GGA-PBEsol gives an aluminum dopant on a vanadium site (Al_V) in scheelite-type scandium vanadate (on 1 of 8 sublattice sites) a computed largest energy gap near the Fermi level of 2.099 eV and a computed gap between the highest occupied and lowest unoccupied levels of 0.022 eV. Experimentally, undoped ScVO4 (I41/amd) has an optical gap of 3.49 eV (77 K, lowest band of the luminescence excitation spectrum).

HSE06 hybrid DFT predicts that N substituting for O (site 5 of 5) in Cs2Bi2O5 [P1] (5% N) (remark: doubtful) has a computed largest energy gap near the Fermi level of 1.017 eV, a computed gap between the highest occupied and lowest unoccupied levels of 1.017 eV and a total magnetization of the cell of 1 μ_B.

HSE06 hybrid DFT gives Br substituting for Te in CdZn2S2Te [Imm2] (1 in 5) (remark: doubtful: a missing or small moment may come from starting with too little spin, or none) a computed largest energy gap near the Fermi level of 1.189 eV and a computed gap between the highest occupied and lowest unoccupied levels of 0.000 eV.

HSE06 hybrid DFT gives neutral tellurium on the beryllium site (Te_Be) in Cd3BeMg2Te6 [P3m1] (supercell of 48 atoms) a computed largest energy gap near the Fermi level of 0.592 eV and a computed gap between the highest occupied and lowest unoccupied levels of 0.592 eV.